compound & space group & system & functional & remark & result & experimental value \\
\hline
Ge1 In4 Te4 & I-4 & - & r2SCAN+rVV10 & - & volume 34.1 Å³ per atom & - \\
Au1 La1 Pt1 & Pmma & - & DFT-r2SCAN & - & net moment 0.00 μB per atom & - \\
Bi1 F6 Na1 & R-3 & - & HSEsol & - & net moment 0.00 μB per atom & - \\
Al2 Co1 Zr6 & P-62m & - & DFT-r2SCAN & the magnetic order is undecided & largest atomic moment 0.11 μB; magnetisation 0.08 T; size of the spin polarisation at Fermi level 12 %; lead of parallel spins over the best other order 2 meV per magnetic atom & - \\
Al1 O10 Rb1 Th2 Ti2 & P2_1/c & - & DFT-r2SCAN & - & energy of formation -3.48 eV per atom & - \\
CsLa2AgTe4 & P21/c & - & derived from HSE06, and from the study of doping limits (r2SCAN+rVV10, against HSE06's band edges) & - & span between the two doping limits 0.52 eV & - \\
Nb5 Se16 Sn6 & C2 & - & a learned potential, on slabs that it relaxed and DFT didn't & - & mean surface energy of the equilibrium shape, from slabs that a learned potential relaxed and DFT didn't 0.51 J/m²; share of the equilibrium shape on its main form of face, from slabs that a learned potential relaxed and DFT didn't 51 %; flatness of the equilibrium shape, from slabs that a learned potential relaxed and DFT didn't 2.45; elongation of the equilibrium shape, from slabs that a learned potential relaxed and DFT didn't 1.12; sphericity of the equilibrium shape, from slabs that a learned potential relaxed and DFT didn't 0.81 & - \\
Cu1 Hg2 Ti2 & I4/mmm & - & r2SCAN+rVV10, for its lowest face & - & surface energy 0.96 J/m²; work function 4.22 eV & - \\
Cr1 Mo2 O15 W2 & P-1 & - & r2SCAN+rVV10 & - & volume 13.1 Å³ per atom & - \\
Heusler Ru2TiSn & Fm-3m & - & DFT-HSE06 & - & theoretical least direct gap 0.72 eV; theoretical band gap with spin-orbit coupling 0.65 eV & - \\
B2 Lu1 Os2 & Fddd & - & DFT-r2SCAN & - & net moment 0.00 μB per atom & - \\
SrSO4 & I41/a & ion: Mn2+, site: Sr & r2SCAN+U, scaled to measurement & - & energy of Mn²⁺'s emission from r2SCAN+U 2.30 eV & - \\
Al3 In1 Te6 & P3_1 & (0001) facet & DFT-r2SCAN & may be polar & surface energy 0.46 J/m² & - \\
Al3 O7 Ta1 & P-1 & - & DFT-r2SCAN & - & shear modulus 123 GPa; Young's modulus 313 GPa & - \\
Cr1 O4 Ta1 & I4_1md & (100) facet & r2SCAN+rVV10 & - & surface energy 1.39 J/m² & - \\
N20 Sc9 Zr10 & R-3m & - & DFT-r2SCAN & - & energy of formation -2.01 eV per atom & - \\
Ge6 P4 S12 Si3 & P-43m & - & DFT-r2SCAN & - & theoretical least direct gap 3.08 eV; theoretical band gap with spin-orbit coupling 3.06 eV & - \\
Ga2 Hg1 O4 & Fd-3m & (311) facet & DFT-r2SCAN & may be polar & surface energy 1.10 J/m² & - \\
Al1 Co2 Fe1 & P4/mmm & (110) facet & DFT-r2SCAN & - & work function 4.75 eV & - \\
FeGa3O6 & P21/m & - & r2SCAN+U & - & density 5.60 g/cm³; energy above competing phases 10 meV/atom & - \\
Mg1 O2 Zn1 & R-3m & - & DFT-HSE06 & - & theoretical band gap 4.46 eV & Mg1 O2 Zn1 (alloy, P63mc): band gap = 4.5 eV (film) \\
Ca1 S2 Sr1 & R-3m & - & r2SCAN+rVV10 & - & bulk modulus 58 GPa & - \\
Bi2 Cd8 Mg15 Se23 & P1 & - & HSEsol & - & theoretical band gap with spin-orbit coupling 0.79 eV; density 4.43 g/cm³; energy above competing phases 91 meV/atom & - \\
Be15 Ge15 N32 Sn2 & P1 & - & r2SCANh & - & energy of formation -0.62 eV per atom & - \\